Simulation summary

Formula; Symmetry; System; Functional; Computed Eg [eV]; experiment
Pd2TiZrSi2; R3m, rhombohedral; (11-20) biaxial strain, ε = +2.4%; DFT (LDA); 0.53; -
YSi3; Cmcm, orthorhombic; under 2 GPa; r2SCAN+SOC; 0.00; -
CTe2; Pbcn; -; GW (G₀W₀@PBEsol); 1.63; -
Hf3ZrS7Se; P3m1; -; B3PW91; 1.62; -
Nb3Ru4Ni; I4/mmm; -; hybrid DFT (HSE06); 0.00; -
Al7MgCaSr; P-4m2, tetragonal; under 8 GPa; hybrid DFT (HSE06); 0.00; -
TiPtO4; C2/m; -; HSE06+D3(BJ); 2.82; -
Mg2Cd4Se5S; P1; on the lattice of Mg2Hg4Se5S; r2SCANh; 2.24; -
Gd2Sn2O7; Fd-3m; +1.8% shear strain between [110] and [001]; hybrid DFT (HSE06); 4.44; unstrained Gd2Sn2O7 (Fd-3m): band gap 4.9 eV (experimental value quoted from Pei et al.)
HgNi2Sc3; P4/mmm, tetragonal; -; DFT-PBEsol; 0.00; -
In2GaTeSe2; Cm; -3% uniaxial strain along [100], other dimensions held; HSE06+D3; 1.47; -
AlIn4P2Sb3; Imm2, orthorhombic; -; LAK; 0.63; -